DFT results

tetragonal HfCr₄In₃ (P4/mmm) by DFT-HSE06 (remark: doubtful: it relaxed to a cell whose proportions differ from the given one's by over 8%) → magnetic moment 1.9 μB per atom
tetragonal BaCo₂Pb₂ (I4/mmm) by DFT (LDA) → magnetic moment 0.2 μB per atom
monoclinic Sr₂ZrIrO₆ (C2/m), under an applied pressure of 2 GPa by DFT-PBEsol → magnetic moment 0.1 μB per atom
cubic PuSi₃ (Pm-3m) by DFT-r2SCAN (remark: not the ground state) → magnetic moment 1.2 μB per atom
monoclinic VSn₃S₃Se₅ (Pm) by r2SCAN+rVV10 → magnetic moment 0.1 μB per atom
cubic LaMn₃O₄ (Pm-3n) by DFT-PBEsol → magnetic moment 1.2 μB per atom
rhombohedral LiLa₂FeO₆ (R-3), -1.5% uniaxial strain parallel to [0001] by DFT-PBEsol (remark: not the ground state) → magnetic moment 0.3 μB per atom
Hf5FeAg4 (P4/mmm) by DFT-r2SCAN → magnetic moment 0.2 μB per atom
FeAu2In (Pmmm), +1.5% uniaxial strain along [100] by BEEF-vdW → magnetic moment 0.0 μB per atom
L10 NiPt, +2.4% biaxial strain parallel to (100), zero out-of-plane strain by DFT-r2SCAN → magnetic moment 0.7 μB per atom [observed: unstrained Ni0.5Pt0.5 (alloy, Fm-3m): saturation moment per atom = 0.22 μB (average moment per atom)]
trigonal PbMnZnF₆ (P312) by DFT-r2SCAN → magnetic moment 0.6 μB per atom
orthorhombic UBi₂ (Pnma) by DFT-PBEsol → magnetic moment 0.7 μB per atom
cubic LaFeO3 (Pm-3m) by DFT-HSE06 → magnetic moment 1.0 μB per atom [observed: LaFeO3 (orthorhombic perovskite, Pnma): saturation moment per atom = 0.0088 μB (single crystal, in a saturating field, weak ferromagnetic moment of canted antiferromagnet, bulk)]
rhombohedral MnNi₂Al₄ (R-3m) by BEEF-vdW → magnetic moment 0.3 μB per atom
tetragonal Ru₂Ir₉Co (P4/mmm), under an applied pressure of 1.5 GPa by DFT-PBEsol → magnetic moment 0.1 μB per atom
orthorhombic Fe₄Co₄PtNi (Amm2), -4.5% uniaxial strain parallel to [001] by DFT-r2SCAN → magnetic moment 1.9 μB per atom